Calculated properties

Compound; Symmetry; System; Functional; Remark; Result; measured
BC8 Si; -; under biaxial strain of +0.5% in the (110) plane; DFT (PBEsol); without LO-TO splitting; highest Γ-point phonon frequency 451 cm^-1; unstrained Si (diamond cubic, Fd-3m): highest zone-centre phonon 520.4 cm⁻¹ (Raman spectroscopy)
cubic HfOs₄Pt; F4̄3m; -; SevenNet-l3i5 (machine-learned potential); -; lowest zone-center optical phonon frequency (negative if imaginary) -58.32 cm^-1; -
rhombohedral ordered Cd₀.₂₅Mg₀.₇₅S; R3m; at 0.5 GPa; HSE12; -; V/N 23 Å^3/atom; -
SrYAg2; P4/mmm; on the lattice of SrCaAg2; PBEsol+SOC; -; average v_F 4.161 10⁵ m/s; -
monoclinic Cu₂CoCrO₄; C2/m; -; DFT (PBEsol); doubtful; electron effective mass m* 0.83 m0; -
tetragonal Zr₂Ga; I4/mcm; -; hybrid DFT (HSE06); without LO-TO splitting; highest Γ-point phonon frequency 230 cm^-1; -
Rh2MnAl; P4/mmm; -; hybrid DFT (HSE06); -; V/N 14 Å^3/atom; -
Y2PtSi; Amm2; -; HISS; -; V/N 22 Å^3/atom; -
cubic YScInGa; F4̄3m; -; DFT (PBEsol); -; lowest zone-center optical phonon frequency (negative if imaginary) 137.6 cm^-1; -
Cu2CdSnSe3Te; Cm; -; hybrid DFT (HSE06); -; computed energy band gap 0.7 eV; -
rhombohedral CdTiN₂; R3̄m; -; hybrid DFT (HSE06); -; "computed minimum direct band gap 2.228 eV; hole conductivity effective mass (directional harmonic mean) 0.345 m0"; -
cubic Ca₄Ga₆O₁₃; I4̄3m; -; TM; -; computed minimum direct band gap 3.042 eV; -
Ga4GeO4; I-4; -; DFT (r2SCAN); -; V/N 16 Å^3/atom; -
Sc2PtPd; Fm-3m; -; DFT (PBEsol); -; "DOS near E_F (about ±0.2 eV) 0.669 states/eV per atom; average v_F 5.643 10⁵ m/s; ħω_p (directional average) 6.025 eV; direction-averaged ρλ 8.444 10⁻¹⁶ Ω m²"; -
rhombohedral CaRhF₆; R3̄; -; DFT (PBEsol); without LO-TO splitting; highest Γ-point phonon frequency 612 cm^-1; -
spinel MgV₂O₄; -; under biaxial strain of +3% in the (001) plane; MACE-MPA-0 (machine-learned potential); "not the ground state; without LO-TO splitting"; highest Γ-point phonon frequency 556 cm^-1; -
tetragonal ordered Sc₀.₅In₀.₅N; P4/nmm; -; DFT (PBEsol); -; V/N 12 Å^3/atom; -
BaSrSTe; R3m; -; DD-PBE0; -; computed energy band gap 2.8 eV; -
BeCN2; I-4m2; -1% uniaxial strain along [001]; PET-OMat-S (machine-learned potential); -; V/N 10 Å^3/atom; -
hexagonal HfAuZn; P6̄m2; -; DFT (PBEsol); -; "lowest zone-center optical phonon frequency (negative if imaginary) 82.28 cm^-1; phonon contribution to the basal-plane electrical resistivity at 300 K 41.77 micro-ohm cm; phonon contribution to the c-axis resistivity at 300 K 13.70 micro-ohm cm; electron-phonon interaction constant lambda 0.589; mean free path l_e of conduction electrons at 300 K 4.662 nm"; -
orthorhombic Ta₂Al₃Co₃; C222; -; DFT (PBEsol); doubtful: the cell and its end members may not have kept one structure; ΔH_mix relative to TaAl₃ (I4/mmm) and TaCo₃ (I4/mmm) 101.3 meV atom⁻¹; -
trigonal MgCd₂S₃; P3̄m1; under biaxial strain of -0.5% in the (0001) plane; r2SCAN+D4; -; V/N 19 Å^3/atom; -
orthorhombic La₂TeSeHF; Imm2; -; DFT (r2SCAN); -; "largest normal-mode wavenumber at the simulation cell's Brillouin-zone center 936.9 cm^-1; ΔH_mix relative to La₂TeSeH₂ (P6̄m2) and La₂TeSeF₂ (P6̄m2) 4.244 meV atom⁻¹"; -
In4Se3S2; C2/m; -; r2SCAN+D3(BJ); -; V/N 24 Å^3/atom; -
tetragonal Nb₈Hf; I4/mmm; lattice parameters set to Nb₈V values; DFT (PBEsol); -; lowest zone-center optical phonon frequency (negative if imaginary) 95.36 cm^-1; -
monoclinic BSiGeP; Cc; -; DFT (LDA); -; computed energy band gap 0.4 eV; -
Al5P4As; I-4; -; PET-OMat-S (machine-learned potential); -; "lowest zone-center optical phonon frequency (negative if imaginary) 137.3 cm^-1; direction-averaged lattice contribution to the thermal conductivity at 300 K 38.58 W/(m K); phonon thermal conductivity perpendicular to the c-axis at 300 K 39.30 W/(m K); c-axis lattice thermal conductivity at 300 K 37.16 W/(m K); isotropic average of the lattice thermal conductivity tensor at 300 K in the absence of isotopic disorder 38.58 W/(m K)"; -
tetragonal Zr₂PdAu; P4/mmm; -; DFT (PBEsol); -; "DOS near E_F (about ±0.2 eV) 0.960 states/eV per atom; average v_F 5.284 10⁵ m/s; shear modulus (VRH average) 31.95 GPa; polycrystalline Young's modulus (Hill) 89.18 GPa; elastic stiffness constant C11 171.2 GPa; elastic stiffness constant C12 101.5 GPa"; -
hexagonal WSnMo₂S₈; P6̄m2; -; r2SCAN+D3(BJ); -; "density ρ 5.475 g/cm3; avg. NN distance r_NN 2.446 Å; unit-cell parameter a 3.271 Å; lattice parameter c 24.57 Å; average Sn-site bond length (6 nearest neighbors) 2.505 Å"; -
YZrCu2Ga2; P-6m2; -; PET-MAD-S 1.6 (machine-learned potential); -; V/N 18 Å^3/atom; -
2H-ScCuO₂; P6₃/mmc; +1% axial strain in the [0001] direction; DFT (r2SCAN); -; V/N 13 Å^3/atom; unstrained ScCuO2 (P63/mmc): volume 12.74 Å³/atom (290 K, diffraction)
monoclinic Ca₂V₂O₇; C2/m; -; PBEsol0; -; computed energy band gap 5.5 eV; Ca2V2O7 (P-1): band gap 2.67 eV (powder, UV-visible absorption edge)